At the HSE06 level, a (112̄0)-oriented slab of ordered Sc₀.₅In₀.₅N (about 7 Å thick, with Y for the outermost Sc) shows an electron affinity of 2.64 eV.
According to PBE+D3, a tetragonal Bi₂O₂S(1 0 0) slab (space group I4/mmm, No. 139) (3.8 Å film) has an electron affinity of 3.55 eV.
According to PBEsol, the (111) surface of Cs2SeBr6 (space group Fm-3m) (12.3 Å film) has an electron affinity of 4.22 eV.
According to HSE06, a two-dimensional (2D) nanosheet of P-AuBr (1 layer) has an electron affinity of 3.10 eV.
At the r²SCAN+D3(BJ) level, the (010) surface of MgCdZnO3 (space group Cm) (10.0 Å film) shows an electron affinity of 4.18 eV.
According to PBE+D3(BJ), a two-dimensional (2D) nanosheet of CdI2-type SnSe₂ (3 layers) has an electron affinity of 5.26 eV. When SnSe2 (P-3m1) is measured, the electron affinity is 5.18 eV (n-type).
At the PBE level, the (001) surface of TaNO (space group C2/m) (19.2 Å film) shows an electron affinity of 4.34 eV.
At the LDA level, a two-dimensional (2D) nanosheet of monoclinic PtSn₂SSe₅ (space group Cm, No. 8) (2 layers) (remark: doubtful) shows an electron affinity of 4.88 eV.
According to HSEsol, a two-dimensional (2D) nanosheet of rhombohedral GeSb₂S₂Te₂ (space group R3m, No. 160) (1 layer) (remark: doubtful: the step to a band edge, which was taken from another method's bands, may not hold here) has an electron affinity of 4.24 eV.
At the PBEsol level, a rock-salt AgCl(0 0 1) slab (space group Fm3̄m, No. 225) (8.4 Å film) shows an electron affinity of 4.15 eV. As measured, AgCl (Fm-3m) has an electron affinity of 3 eV.
According to PBEsol, a monoclinic BiIn₂Ag₃O₆(0 1 0) slab (space group C2/m, No. 12) (10.2 Å film) has an electron affinity of 3.57 eV.
At the HSE06 level, a two-dimensional (2D) nanosheet of SnZrS₄ shows an electron affinity of 6.05 eV.
According to PBE, a rhombohedral ordered In₀.₈Ga₀.₂Sb(112̄0) slab (space group R3m, No. 160) (7.0 Å film) has an electron affinity of 4.30 eV.
At the r²SCAN level, the (11-20) surface of Zn2SeS (space group P3m1) (9.7 Å film) shows an electron affinity of 3.40 eV.
According to HSE06, the (110) surface of zinc-blende CdS (space group F-43m) (6.2 Å film) has an electron affinity of 3.68 eV. In the lab, CdS (P63mc) shows an electron affinity of 4.5 eV (approximate value).
At the r²SCAN level, the (11-20) surface of BaMgC2O6 (space group R-3m) (7.5 Å film) shows an electron affinity of 2.31 eV.
At the PBE level, a trigonal AlGaInAs₃(112̄0) slab (space group P3m1, No. 156) (6.2 Å film) shows an electron affinity of 4.65 eV.
According to r²SCAN, a two-dimensional (2D) nanosheet of rhombohedral GeBiSbTe₄ (space group R3m, No. 160) (2 layers) (remark: doubtful) has an electron affinity of 4.23 eV.
According to r²SCAN+D3(BJ), a sheet of CaH2O2 (space group P-3m1) (1 layer) has an electron affinity of 0.75 eV.
According to PBE+D4, a sheet of Bi3SbTe6 has an electron affinity of 4.34 eV.
At the PBEsol level, the (100) surface of alpha-PbO2-type SnO2 (space group Pbcn) (9.5 Å film) shows an electron affinity of 6.80 eV. In the lab, SnO2 (P42/mnm) shows an electron affinity of 5 eV.
According to LDA, a two-dimensional (2D) nanosheet of monoclinic ordered GaSe₀.₈₇₅S₀.₁₂₅ (space group Cm, No. 8) (1 layer) has an electron affinity of 4.09 eV.
According to PBEsol, a wurtzite InSb(101̄0) slab (15.9 Å film) has an electron affinity of 4.13 eV. In experiments on InSb (F-43m), the electron affinity is 4.59 eV.
At the HSE06@PBE level, the (110) surface of zinc-blende AlP (space group F-43m) (11.6 Å film) shows an electron affinity of 4.27 eV.
According to PBE, a rock-salt CaSe(0 0 1) slab (space group Fm3̄m, No. 225) (5.9 Å film) has an electron affinity of 2.47 eV. Measurements on CaSe (Fm-3m) find an electron affinity of 2.32 eV (temperature dependence of conductivity and thermionic emission).
According to PBEsol, a monoclinic YLiO₂(0 1 0) slab (15.2 Å film) has an electron affinity of 1.52 eV.
According to LDA, a two-dimensional (2D) nanosheet of rhombohedral ScSbSe₂Te (space group R3m, No. 160) (1 layer) (remark: doubtful) has an electron affinity of 5.25 eV.
According to PBE0@PBE, the (010) surface of MgCdZn2Te4 (space group Cm) (4.4 Å film) has an electron affinity of 2.51 eV.
At the PBE level, the (010) surface of In2AlPSb2 (space group Imm2) (11.0 Å film) shows an electron affinity of 4.17 eV.
At the PBE+D2 level, a trigonal ordered AlP₀.₅As₀.₅(112̄0) slab (space group P3m1, No. 156) (7.9 Å film) shows an electron affinity of 3.83 eV.
According to rSCAN, a sheet of In2Ga2SeSTe2 (remark: doubtful) has an electron affinity of 3.80 eV.
According to LDA, a trigonal ordered MgS₀.₅Te₀.₅(112̄0) slab (space group P3m1, No. 156) (8.6 Å film) has an electron affinity of 3.29 eV.